First-principles data

| Crystal | Space group | Theory | Volume [Å³/atom] | experiment |
|---|---|---|---|---|
| Bi | I4/mcm | DFT (PBEsol) | 30.9 | Bi (R-3m): volume 35.07 Å³/atom (78 K, diffraction) |
| monoclinic nickel zirconium oxide NiZr2O5 | P21/c, monoclinic | r²SCAN+U | 11.9 | - |